First-principles data

Q: What does r2SCAN give for IrLi$_{2}$ [P6/mmm, No. 191]?
A: The density ρ is 8.66 g/cm³, the decomposition energy (negative if stable) is 45 meV/atom, the cohesive energy is 3.64 eV/atom and the N(E$_{F}$) is 0.19 per eV per atom.

Experiment gives HfS3 (P21/m) a band gap of 1.95 eV.
Task: estimate the HSE06 result for hafnium trisulfide (HfS$_{3}$) [P2$_{1}$/m, No. 11].
Answer: calculated E$_{g}$ 2.0 eV

In the lab, Tc (P63/mmc) shows a density of 11.5 g/cm³ (at STP). In the lab, Tc (hexagonal, P63/mmc) shows a cohesive energy of 6.85 eV per atom.
Task: estimate the r2SCAN+rVV10 result for technetium (Tc) [P-3m1, No. 164].
Answer: density ρ 11.49 g/cm³, decomposition energy (negative if stable) 31 meV/atom, cohesive energy 6.59 eV/atom and N(E$_{F}$) 1.04 per eV per atom

Q: What does r2SCAN+rVV10 give for AgAl4 [P63/mmc]?
A: The average volume per atom is 16 Å³/atom.

Task: estimate the Boltzmann equation in PET-MAD, on a structure that the potential relaxed and DFT didn't result for ThP$_{2}$ [I4mm, No. 107] (temperature: 300).
Answer: direction-averaged lattice thermal conductivity at 300 K from the phonon BTE with a machine-learning interatomic potential 7.91 W m⁻¹ K⁻¹, lattice thermal conductivity along the most conductive direction at 300 K from the Boltzmann transport equation with a machine-learned potential 9.15 W m⁻¹ K⁻¹, lowest directional lattice thermal conductivity at 300 K from the Boltzmann transport equation with a machine-learning interatomic potential 5.43 W m⁻¹ K⁻¹, ratio of maximum to minimum directional lattice thermal conductivity at 300 K from the Boltzmann transport equation with a machine learning interatomic potential 1.69, isotropic average of κ$_{l}$ at 300 K in the absence of isotopic disorder (MLFF-based Boltzmann transport calculation) 7.91 W m⁻¹ K⁻¹ and mean ratio of phonon linewidth to phonon frequency at 300 K from the Boltzmann equation with MLIP force constants 1.3 %

Q: What does r2SCAN give for IrYP [I4$_{1}$md, No. 109] (wavelength: 1240, thickness: 10)?
A: The minimum principal-axis plasma energy ħω_p,min is 2.98 eV, the reflectance at 1240 nm is 61 %, the localized surface plasmon resonance quality factor −ε$_{1}$/ε$_{2}$ at 1240 nm is 0.00, the lightness index L* is 75, the CIELAB a* is -3 and the b* component in CIE L*a*b* color space is 2.

Task: estimate the PBEsol, at 300 K with vibrations result for vanadium diphosphide (VP$_{2}$) [C2/m, No. 12].
Answer: vibrationally corrected PBEsol equilibrium volume at 300 K 13.36 Å³/atom

Measurements on Pd5AlI2 (I4/mmm) find a density of 8.405 g/cm³ (single crystal, X-ray density, X-ray diffraction).
Task: estimate the rev-vdW-DF2 result for Pd5AlI2 [I4/mmm].
Answer: density ρ 8.32 g/cm³, decomposition energy (negative if stable) 1 meV/atom and N(E$_{F}$) 0.38 per eV per atom

Q: What does r2SCAN give for TcReB$_{4}$ [P-6m2, No. 187]?
A: The magnetization M is 0.0 μB/atom.

Q: What does r2SCAN with independent particles and vdW-DF3-opt2's gap, where absorption reaches 1 per μm give for SnCaS$_{2}$ [P4/nmm, No. 129] (remark: by direct transitions alone, 0.02 eV above the indirect gap)?
A: The optical absorption edge taken at α = 1 μm⁻¹ is 0.46 eV.

Experiment gives Bi2O3 (P21/c) a static permittivity of 18.2 (298 K, at 2 MHz).
Task: estimate the r2SCAN+rVV10 result for HP-bismuth oxide.
Answer: total (electronic + ionic) dielectric constant 44

Task: estimate the a fit to the RPA's screening (on r2SCAN's bands) result for 6R-lead iodide.
Answer: range-separation parameter of the model dielectric function 1.11 Å⁻¹

Q: What does LDA give for NiAs-type rhodium monotelluride (compare: structure)?
A: The DFT-LDA bandgap E$_{g}$ is 0.00 eV.

Task: estimate the HSE06 result for Cd3AsI3 [Pmm2].
Answer: calculated E$_{g}$ 1.9 eV

Q: What does PBEsol give for Y$_{2}$Li$_{2}$S$_{3}$ [R-3m, No. 166] (wavelength: 633, thickness: 10)?
A: The b* component in CIE L*a*b* color space is 23, the CIELAB chroma C*$_{ab}$ is 36, the solar absorptivity of a planar surface is 49 %, the light transmittance τ$_{v}$ for a 10-nm-thick layer is 33 % and the spectral width of the hyperbolic region is 1.19 eV.

Task: estimate the the Bethe-Salpeter equation (on r2SCAN's bands, from G0W0's gap) result for YKO$_{2}$ [Fd-3m, No. 227] (gap: G0W0).
Answer: calculated optical gap (first bright exciton, based on the G₀W₀ band gap) 5.55 eV